We ran PBEsol+DMFT on Hf substituting for Fe in FeAl (space group Pm-3m) (1 in 16) and found that its maximum dynamically screened moment of a d shell in the paramagnetic state is 0.667 Bohr magnetons and its largest instantaneous d-shell magnetic moment is 1.788 Bohr magnetons.
We ran DFT (r2SCAN) on Y substituting for Nb in NbW2 (space group Fd-3m) (1 in 8) and found that its electronic density of states near the Fermi level (within about 0.4 eV) is 0.740 states/eV per atom.
We ran hybrid DFT (HSE06) on tetragonal ordered BaSr$_{0.5}$Ca$_{0.5}$Bi (space group No. 115) and found that its theoretical band gap E$_g$ is 0.00 eV.
When BeAg2Cl4 (space group I-42m) is calculated with M06-SX (remark: doubtful: it relaxed to a cell whose proportions differ from the given one's by over 8%), the directional harmonic mean hole mass ⟨1/m$_h$*⟩⁻¹ is 1.305 mₑ.
When orthorhombic Zr$_2$ScPt$_3$Zn$_3$ (space group No. 38) is calculated with DFT (r2SCAN), the avg. distance from Zr to its 11 NNs is 2.942 angstrom.
When hexagonal Hf$_2$ZrNbN$_4$ (space group No. 187) is calculated with r2SCAN-L, the electronic density of states near the Fermi level (within about 0.4 eV) is 0.351 states/eV per atom.
We ran SCAN+rVV10 on rock-salt ErS (remark: not the ground state) and found that its magnetic moment per atom is 1.22 μB per atom.
We ran DFT-PBEsol on tin at the indium position (site 1 of 3) in rhombohedral ordered Sc$_{0.2}$In$_{0.6}$Ga$_{0.2}$N (space group No. 160) (1/9 substitution) and found that its substitutional energy is 0.29 eV.
We ran hybrid DFT (HSE06) on a neutral antimony vacancy (site 1 of 3) in monoclinic Cu$_{11}$Sb$_3$ (space group No. 6) (calculated in a cell of 28 atoms) and found that its electronic density of states near the Fermi level (within about 0.4 eV) is 0.210 states/eV per atom.
We ran DFT (r2SCAN) on orthorhombic CsUAuTe$_3$ (110) (space group No. 63) (slab thickness = 4.2 Å) and found that its theoretical band gap E$_g$ is 0.98 eV.
When GaO (space group Immm) is calculated with DFT (r2SCAN), the bulk elastic modulus is 110 GPa.
We ran DFT-PBEsol on orthorhombic LaRhSn$_2$ (100) (space group No. 63) (slab thickness = 6.8 Å) and found that its specific surface energy is 1.16 J/m².
We ran DFT-PBEsol on tetragonal Cs$_2$N$_3$Br (100) (space group No. 127) (slab thickness = 12.5 Å) and found that its theoretical band gap E$_g$ is 4.02 eV.
When a sheet of Y2CI2 (space group P-3m1) (3 layers) is calculated with HSE12s+SOC, the theoretical direct gap E$_g$,dir is 1.552 eV and the directional harmonic mean hole mass ⟨1/m$_h$*⟩⁻¹ is 0.286 mₑ.
When the (010) surface of Pb4SSeTe2 (space group C2/m) (11.0 Å film) is calculated with DFT (r2SCAN), the average nearest-neighbour interatomic distance is 2.946 angstrom, the vertical distance between the film's topmost and bottommost nuclei is 9.174 angstrom and the minimum interatomic distance is 2.815 angstrom.
We ran hybrid DFT (HSE06) on monoclinic AuSn$_2$ (001) (space group No. 15) (slab thickness = 4.3 Å) and found that its theoretical band gap E$_g$ is 0.00 eV. In the lab, bulk AuSn2 (Pbca) shows a band gap of 0 eV (a metal, no gap).
When neutral zirconium on the tin site in a sheet of ZrTiSnS$_6$ (calculated in a cell of 36 atoms) is calculated with DFT-PBEsol, the E$_{vac}$ − E$_{VBM}$ is 6.33 eV.
We ran DFT (r2SCAN) on antimony at the silicon position in cubic Mg$_2$Si (space group No. 225) (1/16 substitution) and found that its a-axis length is 6.361 angstrom, its mean dopant-site bond length (CN = 8) is 2.906 angstrom and its relative change in volume per atom is 1.088 %.
We ran DD-RSH-CAM on Se substituting for S (site 2 of 3) in Ag2CdGeS4 (space group Pmn21) (1 in 16) and found that its theoretical largest E$_g$ near the Fermi energy is 2.069 eV and its theoretical HOMO-LUMO energy gap ΔE$_{HL}$ is 2.069 eV. In experiments on undoped Ag2CdGeS4 (orthorhombic), the band gap is 2.32 eV.
We ran DFT (r2SCAN) on Ge substituting for In in PtIn2 (space group Fm-3m) (1 in 16) and found that its substitutional energy is 0.62 eV.
We ran DFT (r2SCAN) on a neutral copper vacancy in monoclinic Sc$_5$Cu$_2$ (space group No. 15) (Sc-rich limit, 28-atom supercell) and found that its defect formation energy is 0.91 eV.
We ran DFT (r2SCAN) on orthorhombic Ca$_2$MgNi$_2$ (100) (space group No. 71) (slab thickness = 8.3 Å) and found that its average nearest-neighbour interatomic distance is 2.579 angstrom, its vertical distance between the film's topmost and bottommost nuclei is 6.377 angstrom and its minimum interatomic distance is 2.274 angstrom.
We ran BEEF-vdW on tetragonal BaZn$_3$Ga$_4$ (space group No. 123) (remark: doubtful) and found that its electronic density of states near the Fermi level (within about 0.4 eV) is 0.386 states/eV per atom.
When neutral tungsten on the selenium site (site 6 of 6) in a sheet of PdZrWSe$_6$ (27-atom supercell, referenced to the pure elements) is calculated with DFT-PBEsol, the defect formation energy is 3.97 eV.
We ran DFT (r2SCAN) on tetragonal ordered NbW$_{0.8}$Mo$_{0.2}$ (110) (space group No. 123) (slab thickness = 4.5 Å) and found that its specific surface energy is 2.88 J/m².
We ran r2SCAN+rVV10 on triclinic CoSi$_{31}$ (space group No. 1) (middle dopant pair) (remark: doubtful: it includes the strain energy of another functional's geometry) and found that its binding energy E$_b$ of the defect pair (negative for attraction) is 0.259 eV.
We ran HISS on tetragonal La$_2$Y$_2$Ge$_2$O (space group No. 139) and found that its theoretical band gap E$_g$ is 0.00 eV.
We ran DFT-PBEsol on Nb substituting for Mo in a sheet of MoTe2 (1 in 12) (remark: doubtful) and found that its substitutional energy is -0.40 eV.
When orthorhombic Sr$_2$CdPAs (space group No. 36) is calculated with DFT (LDA), the directional harmonic mean hole mass ⟨1/m$_h$*⟩⁻¹ is 0.246 mₑ.
When CdS (space group R3m) is calculated with DFT (r2SCAN), the average volume per atom is 25.4 Å³/atom. In experiments on CdS (F-43m), the volume is 24.81 Å³/atom (diffraction).
We ran r2SCAN+rVV10 on a two-dimensional (2D) nanosheet of monoclinic CdGeBr$_4$ (space group No. 12) (thickness 1 layer) and found that its average nearest-neighbour interatomic distance is 2.796 angstrom, its separation of the outermost nuclei along the surface normal is 3.210 angstrom, its a-axis length is 3.986 angstrom and its b-axis length is 6.926 angstrom.
We ran r2SCAN+D3(BJ) on selenium at the chlorine position (2-fold site) in monoclinic TaOCl$_2$Br (space group No. 12) (1/12 substitution) and found that its total magnetization of the cell is 1 Bohr magnetons and its maximum site-projected spin moment is 0.678 Bohr magnetons.